Crystal, Symmetry, System, experiment, Method, Remark, Result
BaIn2O4, "R-3m, No. 166", +5.4% shear strain between [1-100] and [11-20], -, rev-vdW-DF2, -, elastic strain energy 2.662 meV/atom; shear stress σ_s 0.905 GPa
ScNb3Co8, "R3m, No. 160", -, -, MACE-MPA-0 (machine-learned potential), -, atomic volume 13.0 Å3/atom
NbW2Mo4, "C2/m, No. 12", +0.8% uniaxial strain along [001], -, r2SCAN meta-GGA, -, electronic density of states near the Fermi level (within about 0.2 eV) 0.457 states/eV per atom; σ_uniaxial (tensile > 0) 2.310 GPa
scheelite strontium tungstate, "I4_1/a, No. 88", -1.5% uniaxial strain along [110], "unstrained SrWO4 (H0_4 type, I41/a): a = 5.41, c = 11.92 Å; unstrained SrWO4 (scheelite, I41/a): density = 6.35 g/cm³ (calculated from X-ray cell)", HSE06 hybrid DFT, -, c 12.06 Å; density ρ 6.270 g/cm³; mean nearest-neighbour (NN) spacing 1.919 Å; shortest O–neighbor distance in the first coordination shell 1.783 Å; first-shell O bond distance (max.) 1.786 Å; mean transverse strain ε_trans 0.445 %
Pd7Pb, Fm-3m, at 2 GPa, -, BEEF-vdW, -, electronic density of states near the Fermi level (within about 0.2 eV) 1.334 states/eV per atom
Zr12Cu3Ni, "I4/mmm, No. 139", -, -, r²SCAN+rVV10, -, atomic volume 19.9 Å3/atom
digallium pentatelluride, "I4/m, No. 87", +3% uniaxial strain along [100], "Ga2Te5 (I4/m): smallest direct gap = 1.36 eV (film, optical absorption corrected for scattering)", DFT-LDA, -, computed minimum direct band gap 1.075 eV
MnPtS4, C2/m, -, -, r²SCAN+rVV10, -, heat of formation -0.66 eV per atom
alpha-carbon tetrafluoride, "C2/c, No. 15", +1.5% biaxial strain in the (001) plane, -, HSE06+D3, -, computed minimum direct band gap 11.81 eV; elastic strain energy -0.169 meV/atom; avg. in-plane stress (+ = tension) 0.186 GPa
InGa4AlN6, "P3, No. 143", -0.5% uniaxial strain along [0001], -, GFN1-xTB (tight binding), -, atomic volume 13.4 Å3/atom
NiIr2Si2, P-3m1, on the lattice of RuIr2Si2, -, r2SCAN meta-GGA, -, bulk modulus K 184 GPa
Cs2BaCd2S4, "C2/m, No. 12", -, -, SevenNet-0 (machine-learned potential), -, bulk modulus K 23 GPa
CdHg2Zn2Te5, "R3m, No. 160", -, -, r2SCAN meta-GGA, -, directional harmonic mean hole mass ⟨1/m_h*⟩⁻¹ 0.109 m0; Hill-averaged shear modulus G_H 16.75 GPa; isotropic Young's modulus in the Voigt–Reuss–Hill (VRH) scheme 44.48 GPa; single-crystal elastic constant C11 65.05 GPa; single-crystal elastic constant C12 32.46 GPa
TiNb3S8, P-3m1, -, -, GFN1-xTB (tight binding), doubtful: it relaxed to a cell whose proportions differ from the given one's by over 8%, atomic volume 15.5 Å3/atom
AgSnSb, "P3m1, No. 156", +1% biaxial strain in the (0001) plane, -, WC, -, electronic density of states near the Fermi level (within about 0.2 eV) 0.482 states/eV per atom; Fermi-surface average of v_F 8.408 10⁵ m/s
MnCo2, "Fd-3m, No. 227", -, -, PET-OMat-S (machine-learned potential), -, lowest zone-center optical phonon frequency (negative if imaginary) 143.6 cm-1
ScTaS4, "P2/m, No. 10", +1.6% biaxial strain in the (100) plane, -, HSE06+D3, -, computed minimum direct band gap 1.030 eV; elastic strain energy 5.234 meV/atom; avg. in-plane stress (+ = tension) 2.481 GPa
CO2, P42/mnm, at 1.5 GPa, -, MGGAC, doubtful, directional harmonic mean hole mass ⟨1/m_h*⟩⁻¹ 2.742 m0
Tl2PdHg2Cl8, "C2/m, No. 12", -, -, DFT-LDA, doubtful: it includes the strain energy of another functional's geometry, heat of formation -0.87 eV per atom
In3Al3P2As4, "P3m1, No. 156", -0.75% biaxial strain in the (0001) plane, -, HSE06 hybrid DFT, -, computed minimum direct band gap 1.384 eV; directional harmonic mean hole mass ⟨1/m_h*⟩⁻¹ 0.232 m0; elastic strain energy 1.327 meV/atom; avg. in-plane stress (+ = tension) -1.144 GPa
LaAgSeTe, "R-3m, No. 166", -, -, MACE-MPA-0+D3(BJ) (machine-learned potential), -, lowest zone-center optical phonon frequency (negative if imaginary) 15.18 cm-1
VSn3Se8, "P-3m1, No. 164", -0.75% biaxial strain in the (0001) plane, -, rev-vdW-DF2, -, electronic density of states near the Fermi level (within about 0.4 eV) 0.337 states/eV per atom; spin polarization ratio near the Fermi energy 59.42 %; largest local spin magnetic moment μ_spin 1.431 Bohr magnetons; elastic strain energy 0.991 meV/atom; avg. in-plane stress (+ = tension) -0.813 GPa
Zn5In2Se8, "I-4m2, No. 119", on the lattice of Zn5In2S8, -, AM05, -, computed minimum direct band gap 1.404 eV
Mg2HfGeO6, "R3, No. 146", +2.4% uniaxial strain along [0001], -, r2SCAN meta-GGA, -, atomic volume 10.6 Å3/atom
Y3MnFeSb3O14, "R-3m, No. 166", -, -, PET-OMat-S (machine-learned potential), -, single-crystal elastic constant C44 93.29 GPa; Hill-averaged Poisson ratio 0.266; polycrystalline longitudinal sound velocity 6.865 km/s; v_t (polycrystal) 3.878 km/s; Θ_D (elastic) 550.2 K
Ag2ZnGeS2Se2, Fmm2, -, -, SevenNet-0 (machine-learned potential), -, atomic volume 23.9 Å3/atom
HfNb2Cu, "P4/mmm, No. 123", -, -, r2SCAN meta-GGA, -, electronic density of states near the Fermi level (within about 0.2 eV) 0.826 states/eV per atom
Hf2CrMn, Fm-3m, -, -, r2SCAN meta-GGA, -, atomic volume 16.7 Å3/atom
BaMn2Ge2, I4/mmm, +2% biaxial strain in the (001) plane, "unstrained BaMn2Ge2 (I4/mmm): ordered moment = 3.66 μB (for Mn, 2 K, neutron powder diffraction)", DFT-LDA, -, "electronic density of states near the Fermi level (within about 0.2 eV) 0.662 states/eV per atom; spin polarization ratio near the Fermi energy -56.28 %; largest local spin magnetic moment μ_spin 1.964 Bohr magnetons; magnetocrystalline anisotropy energy (positive for an easy axis) 0.386 meV/atom; volumetric magnetocrystalline anisotropy K_mc (positive for easy axis, negative for easy plane) 3.139 MJ/m³; orbital magnetic moment of the most magnetic element 0.054 Bohr magnetons"
InGaAlP3, "I4mm, No. 107", on the lattice of InGaAlAs3, -, HSE06 hybrid DFT, -, computed electronic band gap 0.00 eV
Ta5W2, "I4/mmm, No. 139", -, -, PET-OMAD-S (machine-learned potential), -, atomic volume 17.1 Å3/atom
Cu2In2Se2TeS, P1, -, -, MGGAC, -, average electron effective mass 0.11 m0